Simulation summary

manganese dioxide (Pbca)
functional: r2SCAN+U
mean linear thermal expansion at 300 K in the full quasi-harmonic approximation by r2SCAN+U: 5.1 10⁻⁶/K
share of the positive part of the expansion at 300 K that modes with a negative Grüneisen parameter cancel, by r2SCAN+U: 1 %
experiment: MnO2 (P42/mnm): linear thermal expansion coefficient 8.53 10⁻⁶/K (powder, 298 to 673 K, high-temperature in situ X-ray diffraction in air)

Mo₂NiO₇ (R3̄)
functional: r2SCAN+U, fully quasi-harmonic
mean linear thermal expansion at 300 K in the full quasi-harmonic approximation by r2SCAN+U: 12.2 10⁻⁶/K

MnB2O4 (I-4)
functional: r2SCAN+U, fully quasi-harmonic
mean linear thermal expansion at 300 K in the full quasi-harmonic approximation by r2SCAN+U: 4.7 10⁻⁶/K